Calculated properties

With r²SCAN, we obtain for cubic Co1 Ni1 Ti2 (space group Fm-3m) a density of 6.61 g/cm³, a cohesive energy of 5.04 eV/atom and a states at Fermi level of 0.792 per eV per atom.

With r²SCAN, we obtain for monoclinic K1 O3 Pd1 Pr1 (space group C2/m) a density of 5.86 g/cm³ and an energy above competing phases of -15 meV/atom.

With r²SCAN+U, we obtain for tetragonal Cr1 F6 Sr2 (space group I4/mmm) a volume of 14.7 Å³ per atom.

Calculations on tetragonal ordered Hf1.5Ti0.5Ge (space group P42/mmc) with r²SCAN yield a net magnetic moment of 0.00 μB per atom.

Calculations on triclinic Br12 Se2 W3 (space group P-1) with HSE yield a theoretical band gap of 0.95 eV.

When TlI (Cmcm) is measured, the band gap is 2.87 eV (single crystal, 2 K, polarised reflectance). With HSE, we obtain for cubic thallium(I) iodide a theoretical band gap of 2.21 eV.

With r²SCAN+rVV10, we obtain for tetragonal Hg2 Si1 Te4 (space group I-4) a formation energy of -0.15 eV per atom.

With r²SCAN, we obtain for orthorhombic Ca1 Cd2 Pt1 (space group Cmcm) a volume of 22.2 Å³ per atom.

Calculations on triclinic Br4 Cl8 K3 Mn3 (space group P-1) with GGA-PBE yield a net magnetic moment of 0.67 μB per atom.

With HSEsol, we obtain for tetragonal Hg1 K2 Sn1 Te4 (space group I-42m) a theoretical least direct gap of 1.47 eV, a theoretical band gap with spin-orbit coupling of 0.98 eV, a density of 5.63 g/cm³ and an energy above competing phases of -12 meV/atom.

Calculations on tetragonal O4 Pa1 Pm1 (space group I41/amd) with r²SCAN yield a density of 9.05 g/cm³.

Calculations on cubic Si1 Tc1 Ti2 (space group Fm-3m) with r²SCAN yield a density of 6.36 g/cm³, an energy above competing phases of 209 meV/atom, a cohesive energy of 5.62 eV/atom and a states at Fermi level of 0.90 per eV per atom.

As measured, Na2S2 (P63/mmc) has a formation enthalpy of -398 kJ/mol (powder, 298.15 K, experimental value quoted from the National Bureau of Standards tables). Calculations on β-Na2S2 (space group P63/mmc) with r²SCAN yield a formation energy of -1.01 eV per atom.

With r²SCAN, we obtain for monoclinic Ni2 S10 V5 (space group C2/m) a density of 4.12 g/cm³, an energy above competing phases of 27 meV/atom, a cohesive energy of 4.67 eV/atom and a states at Fermi level of 0.29 per eV per atom.

Calculations on tetragonal tungsten(VI) oxytetrabromide (space group I4) with HSE yield a theoretical least direct gap of 1.81 eV.

With r²SCAN+rVV10, we obtain for tetragonal Cu5 Ga12 Gd2 (space group I4/mmm) a density of 7.70 g/cm³, an energy above competing phases of 10 meV/atom, a cohesive energy of 3.78 eV/atom and a states at Fermi level of 0.26 per eV per atom.